PBEsol+D3(BJ) predicts that Cs2ZnCl4 (cesium zinc chloride) in I4/mmm, tetragonal has an atomic volume of 28.5 Å^3/atom.

SevenNet-l3i5 (machine-learned potential) predicts that the La-Rh-Ga compound LaRhGa in C2/m, monoclinic (remark: doubtful: it relaxed to a cell whose proportions differ from the given one's by over 8%) has an atomic volume of 21.4 Å^3/atom.

HSE06 gives YMgZnAl in F-43m (at 1.5 GPa) an atomic volume of 20.1 Å^3/atom.

r2SCAN predicts that A15 AuTa3 in Pm-3n, cubic has an atomic volume of 17.7 Å^3/atom. Experimentally, it has a volume of 17.78 Å³/atom (diffraction).

HSE06 predicts that CuTlO2 (copper thallium oxide) in R-3m, rhombohedral has an atomic volume of 15.1 Å^3/atom.

LDA predicts that HgPb2Se2Te in P-3m1, trigonal has an atomic volume of 27.2 Å^3/atom.

r2SCAN gives B19 TiPt in Pmma (+3% uniaxial strain along [001]) an atomic volume of 15.6 Å^3/atom. Measurements on unstrained TiPt (Pm-3m) find a volume of 16.26 Å³/atom (diffraction).

r²SCAN-L predicts that In4PN2Sb in P-4m2, tetragonal has an atomic volume of 22.3 Å^3/atom.

PET-OMat-S (machine-learned potential) predicts that K6S2Se in I4/mmm, tetragonal has an atomic volume of 36.1 Å^3/atom.

vdW-DF-cx predicts that Au3Pd in P63/mmc has an atomic volume of 16.7 Å^3/atom.

r²SCAN+rVV10 gives CdBe3S4 (cadmium beryllium sulfide) in R3m, rhombohedral (at 0.5 GPa) an atomic volume of 16.6 Å^3/atom.

r2SCAN predicts that Mg2CdZnTe4 (magnesium cadmium zinc telluride) in P-4m2, tetragonal (at 1.5 GPa) has an atomic volume of 31.7 Å^3/atom.

HSE06 gives RbLiCdF6 in P312 an atomic volume of 17.4 Å^3/atom.

HSE06 predicts that SrPb2SnO (strontium lead tin oxide) in P4/mmm, tetragonal has an atomic volume of 25.6 Å^3/atom.

r2SCAN predicts that Tl2HgSiSe4 in I-42m (at 2 GPa) has an atomic volume of 26.1 Å^3/atom.

PBEsol predicts that In3AlP2Sb2 in Cm, monoclinic has an atomic volume of 28.1 Å^3/atom.

BEEF-vdW predicts that SnCdPbMgTe4 in P2/m, monoclinic has an atomic volume of 31.9 Å^3/atom.

r2SCAN gives GaInSb2Te6 in Imm2 an atomic volume of 30.5 Å^3/atom.

MACE-MPA-0 (machine-learned potential) gives K2YO6I in Fm-3m an atomic volume of 14.6 Å^3/atom.

r²SCAN+rVV10 predicts that Ba2Cu3AgO4 (barium copper silver oxide) in C2/m, monoclinic (+1% uniaxial strain along [010]) has an atomic volume of 16.8 Å^3/atom.

LDA predicts that Ga2In2BAs5 in I-4m2, tetragonal has an atomic volume of 22.2 Å^3/atom.

r2SCAN gives BaCuP (barium copper phosphide) in P63/mmc, hexagonal an atomic volume of 23.3 Å^3/atom.

PBEsol predicts that SrCa2Ga4 in Immm (+1.2% biaxial strain in the (001) plane) has an atomic volume of 25.8 Å^3/atom.

r2SCAN predicts that ZnAgCuGeS4 in I-4, tetragonal has an atomic volume of 20.0 Å^3/atom.

HISS predicts that Cu3CrTeSe3 in R3m, rhombohedral has an atomic volume of 23.9 Å^3/atom.

HSE06 predicts that ordered Si0.5Ge0.25Sn0.25 in Cm, monoclinic (-1% uniaxial strain along [010]) has an atomic volume of 24.8 Å^3/atom.

PET-OMAD-S (machine-learned potential) predicts that HgCa2NSb in P4/mmm, tetragonal has an atomic volume of 21.1 Å^3/atom.

PBEsol predicts that BaIn2Te4 (barium indium telluride) in Cccm, orthorhombic has an atomic volume of 36.6 Å^3/atom.

PBEsol gives the Cu-Ni-In compound CuNiIn3 in P3m1, trigonal an atomic volume of 17.9 Å^3/atom.

LDA gives the La-Sc-Sn compound La2ScSn2 in Immm, orthorhombic an atomic volume of 28.8 Å^3/atom.

LDA predicts that Zr2NbN3 (zirconium niobium nitride) in P-3m1, trigonal has an atomic volume of 11.2 Å^3/atom.

LDA gives LuGa3Al2P6 (lutetium gallium aluminum phosphide) in P3m1, trigonal an atomic volume of 21.0 Å^3/atom.